FeLi3H5 (Imm2, No. 44)
functional: DFT-r2SCAN
calculated band gap: 1.09 eV

AcNaFr2Cl6 (P-3m1, No. 164)
functional: DFT-HSE06
calculated band gap: 5.96 eV

PtLuI (R-3m, No. 166)
functional: DFT-HSE06
calculated band gap: 0.67 eV

ZrMgN2 (R-3m, No. 166)
functional: DFT-HSE06
calculated band gap: 2.08 eV

BrCl (P-1)
functional: DFT-HSE06
calculated band gap: 1.44 eV

Sr3PbH2 (Cmcm)
functional: r2SCANh
calculated band gap: 0.74 eV

perovskite HfSrS3 (Pnma, No. 62)
functional: r2SCAN+rVV10
calculated band gap: 1.79 eV

Cr3MgO4 (P-43n, No. 218)
functional: DFT-HSE06
calculated band gap: 3.28 eV

Na2TeI6 (R-3)
functional: DD-RSH-CAM with spin-orbit coupling
calculated band gap: 2.71 eV

TaSiCl8 (C2/m)
functional: DFT-HSE06
calculated band gap: 2.20 eV

perovskite TcCdO3
functional: DFT-r2SCAN
calculated band gap: 1.37 eV

TaCsS3 (Cmc21, No. 36)
functional: r2SCAN+rVV10
calculated band gap: 0.65 eV

Ba9Sr11O20 (R-3m)
functional: GW (G₀W₀@r2SCAN)
calculated band gap: 4.72 eV

CdAuC3N3 (P21/m, No. 11)
functional: DFT-r2SCAN
calculated band gap: 2.10 eV

HgTlCl3 (Pnma, No. 62)
functional: DFT-HSE06
calculated band gap: 3.76 eV
lab value: band gap 2.74 eV (single crystal, 292 K, optical absorption edge)

Ni4LaSrP4 (P4/mmm, No. 123), non-spin-polarized
functional: DFT-r2SCAN
calculated band gap: 0.00 eV